At the SCAN+rVV10 level, omega-phase Zr shows a computed band gap of 0.0 eV. Experiment gives it a band gap of 0 eV (ω, a metal, no gap).

According to LDA, AlPO4 [P2_1, no. 4] has a computed band gap of 5.7 eV. In experiments on AlPO4 (phase not stated), the optical gap is 8.1 eV.

At the AM05 level, V2W3C5 (vanadium tungsten carbide) [Amm2, no. 38] shows a computed band gap of 0.0 eV.

According to r2SCAN, Al3BN3P [P3m1, no. 156] (lattice parameters set to Ga3BN3P values) has a computed band gap of 1.5 eV.

At the DSH level, FrRbK2OCl2 [I4mm, no. 107] shows a computed band gap of 4.4 eV.

According to evGW0@r2SCAN, CaZn2PCl3 [Pm, no. 6] has a computed band gap of 3.7 eV.

According to r2SCAN+SOC, Mg3Ir2RhSn3 intermetallic [P-62m, no. 189] has a computed band gap of 0.0 eV.

At the revM11 level, CoPtF6 [R-3] shows a computed band gap of 10.1 eV.

According to TPSS, Mg3N2 [R-3c] has a computed band gap of 1.3 eV. Experimentally, Mg3N2 (Ia-3) has a band gap of 2.8 eV.

According to DSH, Ag2HfCl6 (silver hafnium chloride) [R-3, no. 148] has a computed band gap of 5.9 eV.

At the PBEsol level, In2SnSe4 [C2/m] shows a computed band gap of 0.0 eV.

At the HSE06 level, Ti4SnPN2 [P-6m2, no. 187] shows a computed band gap of 0.0 eV.

At the HSE06 level, Cs2AgYCl6 (cesium silver yttrium chloride) [Fm-3m, no. 225] (lattice parameters set to Cs2AgSbCl6 values) shows a computed band gap of 5.4 eV.

At the HSE06 level, SnGe2Si5 [P-42m] (+2% uniaxial strain along [001], other dimensions held) shows a computed band gap of 0.8 eV.

At the M08-HX level, InGa2AlP4 (indium gallium aluminum phosphide) [R3m, no. 160] (lattice parameters set to InGa2AlAs4 values) shows a computed band gap of 3.8 eV.

At the r2SCAN level, AgIn intermetallic [Cmcm, no. 63] shows a computed band gap of 0.0 eV.

At the LDA level, BeMgCd2Te4 (beryllium magnesium cadmium telluride) [P-42m, no. 111] ((001) in-plane biaxial strain of -1.6%) shows a computed band gap of 1.3 eV.

At the revM11 level, α-V2O5 (sheared by +1.5% between the [010] and [100] axes) shows a computed band gap of 9.2 eV. In experiments on unstrained V2O5 (Pmmn), the optical gap is 2.31 eV (powder, diffuse reflectance).

According to r2SCAN, Si3Ge2Sn [P3m1, no. 156] (remark: doubtful: the gap is so narrow that the bands may be crossed or inverted) has a computed band gap of 0.1 eV.

At the LDA level, ZrTiSi (zirconium titanium silicide) [Fmmm, no. 69] shows a computed band gap of 0.0 eV.

At the HSE06 level, MgZn3Te4 (magnesium zinc telluride) [Pmm2, no. 25] shows a computed band gap of 2.4 eV. In experiments on MgZn3Te4 (alloy, F-43m), the band gap is 2.4 eV (UV-vis-NIR transmittance).

At the DD-r2SCANH level, CsBaIrH6 (cesium barium iridium hydride) [F-43m, no. 216] shows a computed band gap of 5.5 eV.

According to MS2, MgTe (magnesium telluride) [R3m, no. 160] ((0001) in-plane biaxial strain of +0.5%) has a computed band gap of 3.1 eV. Experimentally, unstrained MgTe (phase not stated) has a band gap of 3.49 eV.

According to HISS+SOC, BaW2Se6 (barium tungsten selenide) [C2/m, no. 12] has a computed band gap of 1.2 eV.

At the LDA level, TiNiSi4 (titanium nickel silicide) [P4/mmm, no. 123] ((100) in-plane biaxial strain of -1.6%) shows a computed band gap of 0.0 eV.

According to rev-vdW-DF2, Ti6LiZn2Sn3 intermetallic [C2/m, no. 12] has a computed band gap of 0.0 eV.

According to HLE17, ScAgSe2 [P3m1] has a computed band gap of 1.5 eV.

According to r2SCAN+rVV10, Ca2TeI2 [R-3m, no. 166] has a computed band gap of 2.9 eV.

At the LC-ωPBE level, Hf2GePtS8 [C2/m, no. 12] shows a computed band gap of 5.9 eV.

According to r2SCAN, Y2TaVO8 (yttrium tantalum vanadium oxide) [I-4m2, no. 119] has a computed band gap of 3.8 eV.

According to HSE06, Ir2PtNiAl2 intermetallic [P4mm, no. 99] has a computed band gap of 0.0 eV.

According to DSH, Ag3As11 (silver arsenide) [Cm, no. 8] ((001) in-plane biaxial strain of -2%) has a computed band gap of 0.9 eV.